First-principles data

We ran rVV10 on tetradymite-type Bi2Se2Te (+0.75% biaxial strain in the (0001) plane) and found that its mean atomic volume is 32.1 Å³/atom. As measured, unstrained Bi2Se2Te (R-3m) has a volume of 29.43 Å³/atom (diffraction). When YSc2Rh3 (space group P4/mmm) is calculated with r²SCAN, the direction-averaged ω_p is 4.445 eV, the basal-plane Drude plasma energy ħω_p is 4.503 eV, the ħω_p,c is 4.326 eV, the direction-averaged ρλ is 16.82 10⁻¹⁶ Ω m², the resistivity–mean free path product in the basal plane is 16.85 10⁻¹⁶ Ω m² and the out-of-plane (c-axis) ρλ product is 16.74 10⁻¹⁶ Ω m². When TaPd2Ni (space group P4/mmm) (-2.4% biaxial strain in the (001) plane) is calculated with GGA-PBEsol, the frequency of the lowest Γ-point optical mode (negative values denote imaginary frequencies) is 112.9 cm⁻¹. When Ge2SSe2Te (space group P3m1) is calculated with r2SCAN+rVV10, the formation energy is -0.11 eV atom⁻¹. When Sc4BS3 (space group Cmmm) is calculated with HSE, the formation energy is -1.76 eV atom⁻¹. We ran GGA-PBEsol on aluminum vanadate (space group F-43m) and found that its frequency of the lowest Γ-point optical mode (negative values denote imaginary frequencies) is 24.63 cm⁻¹, its one-third of the trace of the high-frequency dielectric tensor is 2.563, its static refractive index n(0) averaged over directions is 1.601 and its birefringence n_∥ − n_⊥ relative to the optic axis is 0.000. When RuAl2 (space group Fddd) (-2% biaxial strain in the (001) plane) is calculated with HSE, the theoretical minimum vertical band gap is 1.795 eV, the ΔE vs. the undeformed cell is 14.20 meV atom⁻¹ and the average in-plane stress (tensile positive) is -8.741 GPa. When Rh4Sb3AsSe4 (space group R3) is calculated with r2SCAN+SOC, the hole effective mass (harmonic mean over directions) is 0.351 m₀ and the alloy formation enthalpy from the P213 parent compounds RhSbSe and RhAsSe is 18.79 meV atom⁻¹.